Calculations on FeK2O6Ru (R3m, No. 160) (uniaxial [0001] strain of -1.5%, laterally clamped) with GGA-PBEsol yield a net spin moment of 0.13 μB per atom. Measurements on Fe3Ge (P63/mmc) find a saturation moment per atom of 1.65 μB (Ni3Sn type (D019), extrapolated to 0 K). With GGA-PBEsol, we obtain for hexagonal Fe3Ge a net spin moment of 1.55 μB per atom. With r²SCAN, we obtain for AgCoRu (P3m1, No. 156) a net spin moment of 0.59 μB per atom. With MS0, we obtain for Co2FeIr12 (I4/m, No. 87) a net spin moment of 0.51 μB per atom. Calculations on Ti4CrN4 (I4/m) with DFT-LDA yield a net spin moment of 0.00 μB per atom. Calculations on Co12CrSn3 (P4/mmm, No. 123) with r²SCAN yield a net spin moment of 1.17 μB per atom. With GGA-PBEsol, we obtain for Co7Pt (Fm-3m, No. 225) (biaxially strained by +1% in the (001) plane) a net spin moment of 1.49 μB per atom. With GGA-PBEsol, we obtain for MnCu4S5 (I-4) (-2% biaxial strain in the (001) plane) (remark: doubtful: the smearing may have much effect on the result) a net spin moment of 0.10 μB per atom. With GGA-PBEsol, we obtain for O8Pb4RuTi (Cmmm, No. 65) a net spin moment of 0.14 μB per atom. Calculations on MnPPd (Pmmn, No. 59) (spin spiral, turn angle 90°) with GGA-PBEsol yield a net spin moment of 0.00 μB per atom. Calculations on B4Mn2Ta (Immm, No. 71) with r²SCAN yield a net spin moment of 0.62 μB per atom. Calculations on CoFO (P41212, No. 92) with DFT-LDA (remark: not the ground state) yield a net spin moment of 0.65 μB per atom. Calculations on CoAg6Al (P4/mmm) with GGA-PBEsol yield a net spin moment of 0.00 μB per atom. Calculations on O4TiV (Pmc21, No. 26) (fixed NbVO4 cell) with HSEsol yield a net spin moment of 0.17 μB per atom. With r²SCAN, we obtain for Cd4Co (Ibam, No. 72) a net spin moment of 0.29 μB per atom. With DFT-LDA, we obtain for MgMnSi (P4/nmm, No. 129) (+2.4% [001] uniaxial strain) a net spin moment of 0.63 μB per atom. In the lab, GaMn3 (D022, I4/mmm) shows a saturation moment per atom of 0.26 μB. With HSE12s, we obtain for GaMn3 (Pmm2, No. 25) a net spin moment of 3.33 μB per atom. Calculations on FeIr2Mo (Pmmm, No. 47) with GGA-PBEsol (remark: not the ground state) yield a net spin moment of 0.58 μB per atom. Calculations on AgFe2SbTe4 (Fmm2, No. 42) with GGA-PBEsol (remark: not the ground state) yield a net spin moment of 0.70 μB per atom. When FeV (Pm-3m) is measured, the saturation moment per atom is 0.41 μB (saturation magnetisation). Calculations on FeV (P4/nmm, No. 129) with GGA-PBEsol yield a net spin moment of 0.71 μB per atom. With GGA-PBEsol, we obtain for Na3Mn2AsO6 (C2/m) (on the lattice of Na3Mn2SbO6) a net spin moment of 0.00 μB per atom. Calculations on BaO6RhS (P312, No. 149) with GGA-PBEsol yield a net spin moment of 0.11 μB per atom. With GGA-PBEsol, we obtain for TiMoHfO9 (P4mm) a net spin moment of 0.33 μB per atom. With HSE, we obtain for F6OsSr (R-3m, No. 166) (fixed BaOsF6 cell) a net spin moment of 0.25 μB per atom.